PbSnCdSe₃ in P2₁/m, no. 11; DFT-r2SCAN; computed band gap: 1.00 eV
CrWTiHf₂N₅ in Imm2, no. 44; DFT-r2SCAN (remark: doubtful: it includes the strain energy of another functional's geometry); formation energy: -1.32 eV per atom
diiron boride in I4/mcm, no. 140, +2.4% biaxial strain in the (001) plane; PBEsol+SOC; density of electronic states g(E) within roughly 0.2 eV on either side of the Fermi level: 0.841 states/eV per atom; maximum local spin moment: 1.794 μ_B; maximum absolute local orbital moment: 0.042 μ_B [experiment: unstrained Fe2B (tetragonal CuAl2-type, I4/mcm): ordered moment = 1.9 μB (for Fe)]
Ag2IrCl6 in R-3; BEEF-vdW; formation energy: -0.59 eV per atom
PdAu2In in P3m1, -0.75% uniaxial strain along [11-20]; DFT (LDA); density of electronic states g(E) within roughly 0.2 eV on either side of the Fermi level: 0.381 states/eV per atom; average electron speed at the Fermi level: 7.236 10⁵ m/s
Cu₆SnMoS₈ in F-43m, no. 216; DFT-HSE06; atomic volume: 20.1 Å³/atom
Mg₂InAl₂ in P2/m, no. 10; DFT (LDA); atomic volume: 19.5 Å³/atom
Au₂CoSn in Fm-3m, no. 225; DFT-PBEsol (remark: not the ground state; without LO-TO splitting); top zone-centre optical mode: 140 cm^-1
C₂₆H₈F₄N₄S₂ in P2₁/c, no. 14; HSE06+D3; atomic volume: 12.0 Å³/atom [experiment: volume = 12.05 Å³/atom (298 K, diffraction)]
ZrNiPdSi₂ in I-4m2, no. 119; DFT-HSE06; computed band gap: 0.00 eV
Heusler Co₂FeSi; optPBE-vdW; magnetic moment per atom: 1.33 μB per atom [experiment: saturation moment per atom = 1.492 μB (L2_1 Heusler, 5 K, SQUID magnetometry)]
CaMg₃La₂Ir₄ in C222, no. 21; DFT (LDA); formation energy: -0.38 eV per atom
half-Heusler YNiSb, +1.6% biaxial strain in the (001) plane; DFT-r2SCAN; atomic volume: 21.7 Å³/atom [experiment: unstrained YNiSb (F-43m): volume = 20.96 Å³/atom (diffraction)]
MnRu2As in P4/mmm, spins up-up-down; DFT-HSE06; magnetic moment per atom: 0.30 μB per atom
Cd2SnPbAs2Sb2 in P1; DFT-r2SCAN; density of electronic states g(E) within roughly 0.2 eV on either side of the Fermi level: 0.033 states/eV per atom
Mn₅Te₄ in I4/m, no. 87; MACE-MPA-0 (machine-learned potential); frequency of the lowest Γ-point optical mode (negative values denote imaginary frequencies): 63.47 cm^-1